Crystal	Symmetry	Case	Theory	Remark	Result	measured
GaBN2	P3m1	-	HSE06	-	calculated smallest direct gap 4.785 eV; hole mass (harmonic mean over directions) 0.691 m_e	-
ScO₂	C2/m	biaxially strained by +2.4% in the (001) plane	AM05	-	calculated smallest direct gap 3.432 eV	-
BiSF	Pnma	-	DD-RSH-CAM	-	calculated smallest direct gap 2.876 eV	-
Mg₂SiO₄	P-3m1	uniaxially strained by -1.5% along [1-100]	HSE12s	-	calculated smallest direct gap 7.114 eV; median energy of the optical transitions 14.88 eV	unstrained Mg2SiO4 (forsterite, Pnma): band gap = 8.4 eV (single crystal)
Rb3AuGe4	Pmmn	on the lattice of Cs3AuGe4	PBEsol	-	calculated smallest direct gap 0.829 eV	-
Ga₂In₄P₅As	P3m1	uniaxially strained by +4.5% along [1-100]	HSE06	-	calculated smallest direct gap 0.640 eV; energy relative to the unstrained cell 15.30 meV/atom; uniaxial stress, positive in tension 5.052 GPa	-
RbLiSe	P4/nmm	-1.2% uniaxial strain along [100]	PBE0@PBE	-	calculated smallest direct gap 4.155 eV	-
LiBiSi2O6	R3	-	HSE06	-	calculated smallest direct gap 5.016 eV; hole mass (harmonic mean over directions) 1.087 m_e	-
ordered AgCd₀.₅Zn₁.₅GaS₄	P1	uniaxially strained by -3% along [010]	HSE06	-	calculated smallest direct gap 2.659 eV	-
MgPb3S3Se	R3m	+3% biaxial strain in the (0001) plane	LDA	-	calculated smallest direct gap 0.456 eV	-
C4H11NO2S	Pmn21	+1.12% shear strain between [100] and [001]	evGW0@r²SCAN	-	calculated smallest direct gap 9.836 eV	-
ordered GaP₀.₂₅As₀.₂₅Sb₀.₅	Amm2	pressurized to 1 GPa	r²SCAN+rVV10	-	calculated smallest direct gap 0.355 eV	-
ordered CdS₀.₅Se₀.₂₅Te₀.₂₅	P3m1	uniaxially strained by -3% along [0001]	PBEsol	doubtful: the gap is so narrow that the bands may be crossed or inverted	calculated smallest direct gap 0.070 eV	-
AgCuGeS₃	Cm	biaxially strained by -1.5% in the (001) plane	HSE06	-	calculated smallest direct gap 0.748 eV	-
ordered Hf₀.₅Zr₀.₅Mo₂O₈	Pm	-	WC	-	calculated smallest direct gap 3.231 eV	-
CdCaBaP₂	Cmc2₁	at the lattice parameters of BaCaZnP₂	PBEsol+D3	-	calculated smallest direct gap 1.012 eV	-
C₇H₅ClO₂	P2₁	-	DD-r²SCANH	-	calculated smallest direct gap 4.527 eV	-
cubic Hf3N4	I-43d	-3% biaxial strain in the (110) plane	QSGW	-	calculated smallest direct gap 1.988 eV	unstrained Hf3N4 (I-43d): band gap = 1.8 eV (at an unstated temperature, by x-ray absorption and emission)
ordered K₂Na₀.₅Li₀.₅BP₂	Cm	pressurized to 2 GPa	r²SCANh	-	calculated smallest direct gap 2.824 eV; median energy of the optical transitions 5.374 eV	-
rutile GeO₂	P4₂/mnm	-	PBE0@PBE	-	calculated smallest direct gap 4.179 eV	band gap = 4.68 eV (rutile)
BiPTe₃	R3m	-	TASK	-	calculated smallest direct gap 0.713 eV	-
Ag₃K₂CsC₆	C2/m	at the lattice parameters of RbK₂Ag₃C₆	GW (G0W0@HSE06)	-	calculated smallest direct gap 4.845 eV	-
ordered Ge₀.₇₅Si₀.₂₅	P2₁/m	-	r2SCAN	-	calculated smallest direct gap 0.260 eV	-
β-TeO₂	-	pressurized to 8 GPa	DD-r²SCANH	-	calculated smallest direct gap 3.731 eV	TeO2 (Pbca) at ambient pressure: optical gap = 3.7 eV (optical absorption)